DFT results

crystal & space group & case & theory & remark & result & observed \\
\hline
TaCo & P4/nmm & - & RPA@r2SCAN & - & formation energy from the elements -0.02 eV/atom & - \\
hafnium platinum sulfide HfPtS$_{4}$ & P1 & at 6 GPa & r2SCAN+D3(BJ) & doubtful & electron band mass 0.60 mₑ & - \\
titanium silicide TiSi & P4/mmm & - & hybrid DFT (HSE06) & - & theoretical band gap 0.00 eV & TiSi (Pnma): band gap = 0 eV (metallic, no gap) \\
AlIn$_{4}$P$_{3}$Sb$_{2}$ & I$\bar{4}$m2 & - & DFT (PBEsol) & - & theoretical band gap 0.21 eV & - \\
Si$_{3}$GeC$_{4}$ & Amm2 & at 12 GPa & hybrid DFT (HSE06) & - & theoretical band gap 2.81 eV & - \\
Zr-Nb-Ir compound Zr$_{3}$Nb$_{3}$Ir$_{2}$ & Pmm2 & - & PET-OMat-S (machine-learned potential) & - & formation energy from the elements -0.43 eV/atom & - \\
CIN & R3m & - & r2SCAN+D3(BJ) & - & elastic modulus C$_{33}$ 90.88 GPa; elastic modulus C$_{44}$ 2.99 GPa; Poisson's ratio from the Hill-averaged bulk and shear moduli 0.250 & - \\
Au5Ge & C2/m & - & DFT (PBEsol) & - & density 16.92 g/cm³; average nearest-neighbour interatomic distance 2.832 Å; cell parameter a 4.901 Å; b-axis length 8.583 Å; c-axis length 4.935 Å; conventional unit-cell parameter β 91.10 deg & - \\
Ag-Al compound Ag$_{2}$Al$_{5}$ & C2/m & - & AM05 & - & atomic volume 16.2 Å³ per atom & - \\
lead mercury sulfide PbHg$_{2}$S$_{3}$ & P3m1 & - & AM05 & doubtful: it includes the strain energy of another functional's geometry & formation energy from the elements -0.25 eV/atom & - \\
lanthanum silver tungsten oxide LaAgW$_{2}$O$_{8}$ & I$\bar{4}$ & +1.5% uniaxial strain along [110] & hybrid DFT (HSE06) & - & atomic volume 14.3 Å³ per atom & - \\
CO$_{2}$ & Cmce & - & r2SCAN+rVV10 & doubtful & atomic volume 13.5 Å³ per atom & CO2 (Pa-3): volume = 14.82 Å³/atom (150 K, diffraction) \\
BiCd$_{2}$Mg$_{2}$Cs$_{4}$Sb$_{3}$ & Fmm2 & at 1.5 GPa & GLLB-SC & - & theoretical band gap 0.69 eV & - \\
Ce-Zn-Pb compound CeZnPb & P6$_{3}$/mmc & - & DFT (r2SCAN) & - & magnetic moment 0.37 μB/atom & - \\
LiLa2OsO6 & P21/c & - & hybrid DFT (HSE06) & - & maximum local spin moment 2.140 μ_B & ordered moment = 1.81 μB (for Os, at 3.5 K, by neutron diffraction, on a powder) \\
Ni-Ag-Cu-Al compound NiAgCuAl & Pmmm & +3% biaxial strain in the (001) plane, other dimensions held & EAM (force field) & doubtful: it relaxed to a cell whose proportions differ from the given one's by over 8% & strain energy per atom 20.31 meV/atom; direction-averaged in-plane stress σ$_{ip}$ (positive for tension) 7.146 GPa & - \\